PBE run on PbCa3 (Pm-3m), [001] axis strained uniaxially by -1.6% finished: mean Fermi velocity = 2.505 10⁵ m/s, energy relative to the unstrained cell = 0.942 meV/atom, uniaxial stress, positive in tension = -0.662 GPa
Stillinger-Weber (force field) run on CdHgZn2S4 (P3m1), -3% biaxial strain in the (0001) plane, other dimensions held finished: energy relative to the unstrained cell = 23.89 meV/atom, mean in-plane stress, positive in tension = -5.730 GPa
PBEsol run on tetragonal LiH2N, ε_biax = -1.5% in the (110) plane (remark: without LO-TO splitting) finished: highest zone-center phonon frequency = 3400 cm-1; vs expt.: unstrained LiH2N (I-4): highest zone-centre phonon = 3332 cm⁻¹ (asymmetric N-H stretch)
PBE run on SrAg4SbBi (R3m) (remark: doubtful: it includes the strain energy of another functional's geometry) finished: formation energy = -0.24 eV/atom
PBE run on WNbC (P3m1) finished: formation energy = -0.34 eV/atom
MACE-MPA-0 (machine-learned potential) run on Ru3TiO8 (P2/m) finished: volume = 11.0 Å³/atom
PET-OMAD-S (machine-learned potential) run on In3BP4 (R3m) finished: volume = 21.8 Å³/atom
PW91 run on cubic AlLaO3 finished: volume = 11.1 Å³/atom; vs expt.: volume = 11.11 Å³/atom (diffraction)
revTPSS run on 2H-SiC (P6_3mc), wurtzite-type initial configuration (remark: doubtful: it includes the strain energy of another functional's geometry) finished: energy relative to the P3m1 structure = 3.20 meV/atom
PBEsol run on AgMg2Li (Fm-3m), [111] axis strained uniaxially by -0.75% finished: density of states within about 0.2 eV of the Fermi level = 0.331 states/eV per atom, mean Fermi velocity = 10.54 10⁵ m/s, energy relative to the unstrained cell = 0.386 meV/atom, uniaxial stress, positive in tension = -0.970 GPa
Stillinger-Weber (force field) run on Hg2Zn2SeTe3 (Pmm2) (remark: without LO-TO splitting) finished: highest zone-center phonon frequency = 295 cm-1
PBE run on Tl3PBr6 (Fm-3m), under 1.5 GPa finished: volume = 33.6 Å³/atom